Computed values

barium trisulfide (Aea2) was studied in PET-OMAD-S (machine-learned potential), where its cell volume per atom equals 27.4 Å³/atom. As measured, BaS3 (P21212) has a volume of 24.16 Å³/atom (diffraction).

Within CHGNet 0.3.0 (machine-learned potential), WNi₄ (I4/m) (+1% [100] uniaxial strain) is found to have a cell volume per atom of 11.7 Å³/atom. In experiments on unstrained WNi4 (I4/m), the volume is 11.67 Å³/atom (diffraction).

CeFeCoP₂ (I-4m2) was studied in DFT-r2SCAN, where its density of states N(E) averaged over approximately E_F ± 0.4 eV equals 1.953 states/eV per atom and its maximum zone-centre phonon frequency ω_max of the modelled cell equals 424.1 cm-1.

Within PET-OMAD-S (machine-learned potential), 2H-barium nickelate (P6₃/mmc) ((0001)-plane biaxial strain: +1%) is found to have a strain energy of 1.723 meV atom⁻¹ and a ⟨σ_∥⟩ (tension positive) of 2.084 GPa.

Mo2Ru3Ni (P-6m2) (+2.25% shear strain between [11-20] and [1-100]) was studied in DFT-PBEsol, where its minimum optical phonon frequency ω_min at the Γ point (imaginary modes negative) equals 67.49 cm-1.

Within HSE06+D3, fluorine (R-3m) (pressure: 1 GPa) (remark: doubtful: two programs disagree under rVV10) is found to have a theoretical E_g (direct) of 5.891 eV.

Ti₄Cr (I4/m) was studied in r²SCAN+rVV10, where its ΔE_f equals 0.08 eV/atom.

Bi₂InTe₃SeCl (Cm) was studied in DFT-PBEsol (remark: doubtful: the cell and its end members may not have kept one structure), where its excess enthalpy over a mechanical mixture of C2/m Bi₂InSe₄Cl and C2/m Bi₂InTe₄Cl equals 2.424 meV atom⁻¹.